Simulation summary

Within LDA, CuGaPt₂ [I4/mmm, No. 139] (remark: doubtful: it includes the strain energy of another functional's geometry) is found to have a formation energy of -0.49 eV atom⁻¹.
Zn2HfTiO6 [R3] was studied in SevenNet-l3i5+D3(BJ) (machine-learned potential), where its formation energy equals -2.53 eV atom⁻¹.
NbSiTi [I4/mmm, No. 139] (in the ZrTiSi lattice) was studied in r2SCAN, where its density of states N(E) averaged over approximately EF ± 0.2 eV equals 0.691 states/eV per atom.
GaMnNi [I4mm, No. 107] was studied in r2SCAN (remark: doubtful; without LO-TO splitting), where its maximum zone-center phonon frequency (no LO-TO splitting) equals 239 cm⁻¹.
Within PBEsol, rock salt AgI is found to have a static dielectric constant of 17.9. In experiments on AgI (sphalerite, F-43m), the static permittivity is 10.
Within LDA, AlAsB₂GaN₃ [Pm, No. 6] is found to have a formation energy of -0.64 eV atom⁻¹.
CdNaP [F4̄3m, No. 216] was studied in r2SCAN, where its volume per atom equals 21.5 Å³ per atom.
Within PBEsol, AlN [Fm3̄m, No. 225] ((001) biaxial strain, ε = +1%) is found to have a volume per atom of 8.4 Å³ per atom. Experimentally, unstrained AlN (P63mc) has a volume of 10.43 Å³/atom (diffraction).
Within vdW-DF-cx, Ir3In [I4/mmm] is found to have a volume per atom of 15.3 Å³ per atom.
Within r2SCAN, Ag₂F₆RbRh [R3̄, No. 148] (remark: without LO-TO splitting) is found to have a maximum zone-center phonon frequency (no LO-TO splitting) of 517 cm⁻¹.
Within HISS, At₂Cl₂Cs₂Pb [I4/mmm, No. 139] (at 1.5 GPa) is found to have a volume per atom of 41.7 Å³ per atom.
Within PBEsol, Ca₂GaO₆Sb [I4/m, No. 87] is found to have a volume per atom of 11.5 Å³ per atom.
GeO [Imm2, No. 44] (at 1 GPa) was studied in optPBE-vdW, where its volume per atom equals 19.0 Å³ per atom.
Fe₃InSn₂ [P6/mmm, No. 191] was studied in MACE-MPA-0 (machine-learned potential) (remark: not the ground state), where its lowest zone-center optical phonon frequency (negative if imaginary) equals 51.73 cm⁻¹.
Within PBEsol, Al₃CoNi₂ [P3̄m1, No. 164] is found to have a basal-plane ρe-ph at room temperature of 8.670 uOhm cm, a phonon-limited electrical resistivity ρc at room temperature of 8.781 uOhm cm, a λ of 0.293 and an electron mean free path at room temperature of 15.00 nm.
Within r2SCAN, Ga2NSb [Pmc21] (at 2 GPa) is found to have a density of states N(E) averaged over approximately EF ± 0.2 eV of 0.169 states/eV per atom.
Within r2SCAN+D3(BJ), In₂MgSe₄ [I4̄, No. 82] (remark: doubtful: it includes the strain energy of another functional's geometry) is found to have a formation energy of -0.92 eV atom⁻¹.
Within r2SCAN, Ga7P3As3Sb [R3m] is found to have a lowest zone-center optical phonon frequency (negative if imaginary) of 35.92 cm⁻¹, a κl,avg (300 K) of 23.15 W/mK, a 300 K lattice thermal conductivity (LTC) transverse to the c axis of 27.12 W/mK, a lattice thermal conductivity κL along c at room temperature of 15.20 W/mK and an average lattice thermal conductivity of the isotopically pure crystal at room temperature of 23.75 W/mK.
Within SCAN+rVV10, MgAl2SiO6 [R-3] is found to have a theoretical direct gap Eg,dir of 6.845 eV.
Within HSE06, Al5AsSb4 [R3m] (+1% uniaxial strain along [1-100]) is found to have a mean transverse strain ε_trans of -0.239 %.
F₆HSiTl [P1, No. 1] was studied in PBEsol (remark: doubtful), where its hole effective mass mh* harmonically averaged over directions equals 2.710 m0.
ordered Sn₀.₂₅Si₀.₇₅ [Cmcm, No. 63] ((100) biaxial strain, ε = -2.25%) was studied in SevenNet-l3i5 (machine-learned potential), where its elastic strain energy equals 8.450 meV/atom and its average in-plane stress (tensile positive) equals -2.520 GPa.
Within r2SCAN, CaP₂Ru₂ [I4/mmm, No. 139] is found to have a density ρ of 6.256 g/cc, a ⟨dNN⟩ of 2.488 angstrom, a cell parameter a of 4.046 angstrom, a c-axis length of 9.866 angstrom and a Ru-site bond length averaged over the 4 nearest neighbours of 2.321 angstrom. Experimentally, it has a = 4.044, c = 9.834 Å (powder X-ray diffraction).
Within SOGGA, Ca₃N₂ [P3̄m1, No. 164] ((101̄0) biaxial strain, ε = +1.2%) is found to have a lowest zone-center optical phonon frequency (negative if imaginary) of 115.5 cm⁻¹.
Within HSE06, LiMg₂Zr₂ [I4/mmm, No. 139] (remark: doubtful: it relaxed to a cell whose proportions differ from the given one's by over 8%) is found to have a theoretical band-gap energy of 0.00 eV.
Within HSE06, NZr₂ [R3̄m, No. 166] is found to have a theoretical band-gap energy of 0.00 eV.
TaWSe2Te2 [P3m1] was studied in rVV10, where its volume per atom equals 24.8 Å³ per atom.
Within LDA, HgGa4P4Se [R3m] (remark: doubtful: it includes the strain energy of another functional's geometry) is found to have a formation energy of -0.34 eV atom⁻¹.
CRu₃Sc [Pm3̄m, No. 221] was studied in r2SCAN, where its density ρ equals 8.963 g/cc, its ⟨dNN⟩ equals 2.196 angstrom, its cell parameter a equals 4.056 angstrom and its Sc-site bond length averaged over the 12 nearest neighbours equals 2.868 angstrom. Measurements on CRu3Sc (Pm-3m) find a = 4.031 Å (filled Cu3Au type, slightly carbon-deficient ScRu3C1-x, in equilibrium with Ru and C).
Within vdW-DF3-opt2, AuSTe₂ [Cm, No. 8] is found to have a density of states N(E) averaged over approximately EF ± 0.2 eV of 0.419 states/eV per atom and a Fermi velocity averaged over the Fermi surface of 5.782 10⁵ m/s.
Co₂FeTa₂V [C2/m, No. 12] was studied in PBEsol, where its lowest zone-center optical phonon frequency (negative if imaginary) equals 112.9 cm⁻¹.
Within PBEsol, F₂TeTh [Pmmn, No. 59] is found to have a theoretical direct gap Eg,dir of 1.215 eV.